Calculated properties

When CaRh3GaGe in P-6m2 is calculated with r2SCAN meta-GGA, the lattice constant a is 5.653 Å, the unit cell dimension c is 3.707 Å, the ρ is 7.951 g/cc and the ⟨dNN⟩ is 2.599 Å.
We ran r2SCAN meta-GGA on InNbO4 in P21212 and found that its volume per atom is 12.1 Å^3/atom. In experiments on InNbO4 (P2/c), the volume is 11.96 Å³/atom (diffraction).
We ran DFT-LDA on Cd2Cl3Br in Pmm2 and found that its hole eff. mass (directional harmonic avg.) is 2.916 m_e.
When GaAlO3 in R-3 is calculated with DFT (PBEsol), the lowest zone-center optical phonon frequency (negative if imaginary) is 177.4 cm⁻¹, the orientation-averaged phonon thermal conductivity at 300 K is 15.28 W/mK, the lattice thermal conductivity perpendicular to the c axis at 300 K is 14.62 W/mK, the lattice thermal conductivity parallel to c (300 K) is 16.62 W/mK and the directionally averaged lattice thermal conductivity at 300 K without isotope scattering is 15.40 W/mK.
We ran DFT (PBEsol) on VNb3 in P4/mmm and found that its volume per atom is 16.4 Å^3/atom.
We ran PBEsol+DMFT on TaZr3Mo3Al in R3 and found that its theoretical electronic band gap is 0.00 eV.
When BiSb₃Se₄Te₂ in Cm is calculated with HSE06 hybrid DFT, the theoretical lowest direct band-gap energy E_dir is 0.594 eV.
We ran r2SCAN meta-GGA on LuAgSSe in R3̄m (+3% (112̄0) biaxial strain, out-of-plane dimension fixed) and found that its ⟨dNN⟩ is 2.721 Å, its d_min(Se–first shell) is 2.791 Å and its maximum first-shell bond length around selenium is 3.225 Å.
When Cd3HgSe4 in P-43m is calculated with r2SCAN meta-GGA, the ρ is 6.106 g/cc, the ⟨dNN⟩ is 2.658 Å, the lattice constant a is 6.146 Å and the ⟨d⟩ from the Se site to its 4 NNs is 2.661 Å.
We ran DFT (PBEsol) on delafossite PdCoO₂ in R3̄m (at a pressure of 10 GPa) and found that its volume per atom is 9.7 Å^3/atom.
We ran SevenNet-l3i5 (machine-learned potential) on Rb₂TeO₄ in I4/mmm and found that its E_f is -1.33 eV per atom.
We ran DFT (PBEsol) on In₂GaAlP₂As₂ in Cm and found that its volume per atom is 24.0 Å^3/atom.
We ran r2SCAN meta-GGA on TiMoAl2 in Imm2 and found that its E_f is -0.30 eV per atom.
When KZnSb in F4̄3m is calculated with DFT (PBEsol), the volume per atom is 26.7 Å^3/atom. Measurements on KZnSb (P63/mmc) find a volume of 31.24 Å³/atom (diffraction).
When Cu₂ZnSiS₄ in Pmn2₁ (+1.5% uniaxial deformation along [001]) is calculated with r2SCAN meta-GGA, the volume per atom is 18.0 Å^3/atom. When unstrained Cu2ZnSiS4 (Pmn21) is measured, the volume is 18.26 Å³/atom (296 K, diffraction).
We ran PET-MAD-S 1.6 (machine-learned potential) on Lu₃InC₆N₁₂ in R3 and found that its G_Hill is 25.99 GPa, its Hill Young's modulus EH is 69.86 GPa, its frequency of the highest optical mode at Γ in the computed cell is 2152 cm⁻¹, its enthalpy of mixing ΔH_mix from the R3̄c end members Lu₂C₃N₆ and In₂C₃N₆ is 2.684 meV/atom, its ν (Hill average) is 0.344 and its vL (polycrystal) is 4.962 km/s.